First-principles data

Compound; Space group; Case; Functional; Volume [Å³/atom]; expt.
tetragonal NbZrSr2O6; P4/mmm; -; SevenNet-0 (machine-learned potential); 14.2; -
orthorhombic cadmium(II) sulfide (CdS); Cmc21; -; PBEsol; 24.9; CdS (F-43m): volume = 24.81 Å³/atom (diffraction)
1T'-molybdenum(IV) telluride; -; -2.4% biaxial strain in the (001) plane; LDA; 24.6; unstrained MoTe2 (P63/mmc): volume = 24.96 Å³/atom (diffraction)
monoclinic ordered Sc0.75Al0.25N; C2/m; -0.8% biaxial strain in the (001) plane; PET-OMat-S (machine-learned potential); 10.7; -
heazlewoodite (nickel subsulphide); -; -; MACE-MPA-0 (machine-learned potential); 13.4; volume = 13.50 Å³/atom (diffraction)
WC-type molybdenum monophosphide; -; +2.4% biaxial strain in the (0001) plane; PBEsol; 14.6; unstrained MoP (P-6m2): volume = 14.35 Å³/atom (diffraction)
copper (Cu); -; -; GFN1-xTB (tight binding); 14.0; volume = 11.83 Å³/atom (diffraction)
cubic InRbCs2F6; Fm-3m; -; LDA; 19.6; -
orthorhombic Sb3InO4Te2; Amm2; at 8 GPa; MACE-MPA-0 (machine-learned potential); 16.9; -
trigonal ordered Cd0.25Zn0.75S0.75Se0.25; P3m1; +4.5% biaxial strain in the (0001) plane; Stillinger-Weber (force field); 23.0; -
tetragonal Ni2Pt2Co2RuMn; P4/mmm; -; PBE; 12.9; -
alpha-lithium metaaluminate; R-3m; -; PBEsol+D3; 7.9; LiAlO2 (P41212): volume = 10.43 Å³/atom (345 K, diffraction)
monoclinic AlSc5N6; C2/m; -0.5% biaxial strain in the (001) plane; PET-OMat-S (machine-learned potential); 11.0; -
Ca2In2O5; Ima2; -; PBEsol; 14.0; -
gamma titanium monoaluminide; -; -; PET-OMAD-S (machine-learned potential); 15.8; -
orthorhombic VTa2C3; Immm; -2.4% biaxial strain in the (100) plane; PET-MAD-S 1.6 (machine-learned potential); 10.1; -